r2SCANh gives Zn2Te3O8 [C2/c] a lattice parameter a of 12.667 angstrom, a unit-cell edge length b of 5.180 angstrom, a cell length c of 11.813 angstrom and a lattice parameter β of 99.59 degrees. Measurements on it find a = 12.681, b = 5.2, c = 11.786 Å (single crystal, single-crystal X-ray diffraction, on the paper's own axes).
r2SCAN predicts that cobalt triphosphide [Im-3] has a lattice parameter a of 7.690 angstrom. Experiment gives it a = 7.707 Å (skutterudite, 298 K).
vdW-DF2 gives CdI2-type germanium(II) iodide [P-3m1] a lattice parameter a of 4.449 angstrom and a cell length c of 7.148 angstrom. When GeI2 (P-3m1) is measured, a = 4.249, c = 6.833 Å (hexagonal, single crystal).
LDA predicts that Ir3Ge7-type trimolybdenum heptaantimonide has a lattice parameter a of 9.481 angstrom. Experimentally, it has a = 9.569 Å (Guinier X-ray powder diffraction).
PBE predicts that dithorium trisulfide [Pnma] has a lattice parameter a of 10.876 angstrom, a unit-cell edge length b of 3.932 angstrom and a cell length c of 10.933 angstrom. Experiment gives it a = 10.99, b = 3.96, c = 10.85 Å (diffraction, on the paper's own axes).
r2SCAN predicts that RuGa2 [Fddd] has a lattice parameter a of 4.730 angstrom, a unit-cell edge length b of 8.195 angstrom and a cell length c of 8.694 angstrom. Measurements on it find a = 8.19, c = 8.712 Å (orthorhombic TiSi2 type, ceramic, powder XRD, on the paper's own axes).
PBE+D3 predicts that MgCu2-type ZrFe2 has a lattice parameter a of 6.955 angstrom. In the lab, it shows a = 7.075 Å (polycrystal, powder XRD).
rev-vdW-DF2 predicts that marcasite-type OsAs2 has a lattice parameter a of 5.453 angstrom, a unit-cell edge length b of 6.232 angstrom and a cell length c of 3.039 angstrom. Measurements on it find a = 5.406, b = 6.175, c = 2.994 Å (298 K, diffraction, on the paper's own axes).
optB88-vdW predicts that bismuth copper selenium oxide [P4/nmm] has a lattice parameter a of 3.951 angstrom and a cell length c of 9.096 angstrom. In experiments on BiCuOSe (P4/nmm), a = 3.921, c = 8.913 Å (ZrCuSiAs-type tetragonal, powder, XRD refinement).
PBE+D3 predicts that ThSi2-type barium digermanide has a lattice parameter a of 4.742 angstrom and a cell length c of 14.688 angstrom. In experiments on it, a = 4.769, c = 14.737 Å (diffraction).
revPBE+D3 gives FeSi-type rhenium monosilicide a lattice parameter a of 4.731 angstrom. In the lab, it shows a = 4.774 Å (FeSi type).
AM05 predicts that LiAlSi2O6 [C2/c] has a lattice parameter a of 9.568 angstrom, a unit-cell edge length b of 8.419 angstrom, a cell length c of 5.242 angstrom and a lattice parameter β of 110.58 degrees. Experiment gives it a = 9.474, b = 8.39, c = 5.219 Å (powder, 295 K, X-ray diffraction, on the paper's own axes).
PBEsol predicts that PrB6 [Pm-3m] has a lattice parameter a of 4.120 angstrom. Experiment gives it a = 4.13 Å (cubic, X-ray diffraction).
r2SCAN-L predicts that orthorhombic germanium(II) selenide has a lattice parameter a of 11.172 angstrom, a unit-cell edge length b of 3.791 angstrom and a cell length c of 4.668 angstrom. In experiments on it, a = 10.833, b = 3.836, c = 4.395 Å (orthorhombic alpha-GeSe, single crystal, 250.7 K, Pnma setting, single-crystal XRD, on the paper's own axes).
rVV10 gives bismuth tellurium iodide [P3m1] a lattice parameter a of 4.444 angstrom and a cell length c of 6.907 angstrom. In the lab, it shows a = 4.31, c = 6.83 Å (CdI2 type (C6)).
revTPSS gives L12 uranium trialuminide a lattice parameter a of 4.239 angstrom. Measurements on it find a = 4.29 Å (cP4).
BEEF-vdW predicts that copper indium ditelluride [I-42d] has a lattice parameter a of 6.353 angstrom and a cell length c of 12.767 angstrom. Experiment gives it a = 6.179, c = 12.36 Å.
r2SCANh gives A15 Nb3Ir a lattice parameter a of 5.142 angstrom. In experiments on it, a = 5.135 Å (A15).
MS2 gives cadmium thiochromite thiospinel a lattice parameter a of 10.273 angstrom. In the lab, it shows a = 10.243 Å (spinel).
vdW-DF3-opt2 predicts that rock-salt vanadium(III) nitride has a lattice parameter a of 4.094 angstrom. Experiment gives VN (Fm-3m) a = 4.14 Å (cF8).
r2SCAN+D3 predicts that LaIr3 [R-3m] has a lattice parameter a of 5.363 angstrom and a cell length c of 26.452 angstrom. As measured, it has a = 5.32, c = 26.34 Å (rhombohedral PuNi3 type, hexagonal setting, diffraction).
HSEsol gives hypodiboric acid [P21/c] a lattice parameter a of 7.863 angstrom, a unit-cell edge length b of 7.542 angstrom, a cell length c of 7.490 angstrom and a lattice parameter β of 121.21 degrees.
optB88-vdW predicts that ferroelectric LiNbO3 [R3c] has a lattice parameter a of 5.157 angstrom and a cell length c of 13.938 angstrom. Experiment gives it a = 5.148, c = 13.863 Å (single crystal, congruent composition).
PBE predicts that sigma-Ta2Al [P42/mnm] has a lattice parameter a of 9.939 angstrom and a cell length c of 5.218 angstrom. In experiments on Ta2Al (P42/mnm), a = 9.828, c = 5.232 Å (Nb2Al type).